Simulation summary

When Sc2O3 in Pna21 is calculated with DFT-r2SCAN, the formation energy per atom is -3.76 eV per atom. In experiments on Sc2O3 (Ia-3), the formation enthalpy is -1908 kJ/mol (298 K, Kubaschewski thermochemical tables).
When Hg2ZnTe3 in Cmc21 is calculated with DFT-r2SCAN, the formation energy per atom is -0.32 eV per atom.
When NaCl-type LiI is calculated with r2SCAN+D4, the formation energy per atom is -1.37 eV per atom. When it is measured, the formation enthalpy is -64.6 kcal/mol (NaCl type, 298 K).
We ran r2SCAN+U on LiCr(CO$_3$)$_2$ in R$\bar{3}$ and found that its formation energy per atom is -1.94 eV per atom.
We ran DFT-r2SCAN on Ni5Zn3 in Cmmm and found that its formation energy per atom is -0.16 eV per atom.
When SrTe$_2$ (strontium telluride) in Pa$\bar{3}$ is calculated with DFT-r2SCAN, the formation energy per atom is -1.26 eV per atom.
When SiBCP in R3m is calculated with DFT-r2SCAN, the formation energy per atom is -0.28 eV per atom.
We ran DFT-r2SCAN on Fe$_3$Ni$_2$Pt$_6$Sn$_2$ intermetallic in I$\bar{4}$3m and found that its formation energy per atom is -0.17 eV per atom.
We ran r2SCANh on Ge$_2$Si in P4$_2$/ncm and found that its formation energy per atom is 0.05 eV per atom.
We ran DFT-r2SCAN on GaSn7 in P-43m and found that its formation energy per atom is 0.03 eV per atom.
When KNdF4 in P-6 is calculated with DFT-r2SCAN, the formation energy per atom is -4.01 eV per atom.
We ran DFT-r2SCAN on Sr$_2$PbO$_4$ (strontium lead oxide) in Pbam and found that its formation energy per atom is -2.27 eV per atom. Experimentally, it has a formation enthalpy of -1565 kJ/mol (powder, 298.15 K, isoperibol solution calorimetry in 6M HCl).
When CdCl$_2$ (cadmium chloride) in P$\bar{3}$m1 is calculated with HSE06+D3, the formation energy per atom is -1.30 eV per atom. In experiments on CdCl2 (R-3m), the formation enthalpy is -389 kJ/mol (298 K).
When LaHoTi$_2$O$_5$S$_2$ in I4mm is calculated with r2SCANh, the formation energy per atom is -3.23 eV per atom.
We ran r2SCAN+rVV10 on Ga$_3$Mo$_2$S$_7$ (gallium molybdenum sulfide) in P$\bar{6}$ and found that its formation energy per atom is -0.87 eV per atom.
When CaMn$_4$O$_5$ (calcium manganese oxide) in P$\bar{1}$ is calculated with r2SCAN+U, the formation energy per atom is -2.22 eV per atom.
When SiAsS in P$\bar{1}$ is calculated with r2SCAN+rVV10, the formation energy per atom is -0.36 eV per atom.
When RaSnSeS$_2$ in Cmcm is calculated with HSE06+D3, the formation energy per atom is -1.22 eV per atom.
We ran DFT-r2SCAN on Ga$_6$ON$_5$ in P3m1 and found that its formation energy per atom is -0.69 eV per atom.
When HfVO3 in Cmcm is calculated with r2SCAN+U, the formation energy per atom is -3.18 eV per atom.
We ran DFT-HSE06 on Ge$_2$B$_2$O$_7$ in C2/m and found that its formation energy per atom is -1.90 eV per atom.
When PrYTe$_2$ (praseodymium yttrium telluride) in R$\bar{3}$m is calculated with r2SCAN+rVV10, the formation energy per atom is -1.63 eV per atom.
We ran DFT-HSE06 on Hf$_2$W$_6$Be$_6$SiC$_{12}$ in C2/m and found that its formation energy per atom is -0.23 eV per atom.
When MoO$_3$ (molybdenum oxide) in R3c is calculated with r2SCAN+U, the formation energy per atom is -1.89 eV per atom. Experiment gives MoO3 (Pnma) a formation enthalpy of -176.5 kcal/mol (291 K).
We ran DFT-r2SCAN on Pb$_5$Te$_4$I in I4/m and found that its formation energy per atom is -0.43 eV per atom.
We ran r2SCAN+U on Ag$_2$CoIO$_6$ in R3 and found that its formation energy per atom is -0.57 eV per atom.
When Ti$_2$Nb$_6$B (titanium niobium boride) in Cmcm is calculated with DFT-PBEsol, the formation energy per atom is -0.15 eV per atom.
When Hf2IrAl3 in P63/mmc is calculated with DFT-r2SCAN, the formation energy per atom is -0.79 eV per atom.
We ran DFT-r2SCAN on In$_2$SnTe$_3$ (indium tin telluride) in Immm and found that its formation energy per atom is -0.34 eV per atom.
We ran r2SCAN+rVV10 on NaTlCl$_2$ (sodium thallium chloride) in R$\bar{3}$m and found that its formation energy per atom is -1.65 eV per atom.
When ScRh4Zn3 in R-3m is calculated with DFT-r2SCAN, the formation energy per atom is -0.64 eV per atom.
We ran DFT-r2SCAN on Co$_6$AlGe (cobalt aluminum germanide) in P4/mmm and found that its formation energy per atom is -0.13 eV per atom.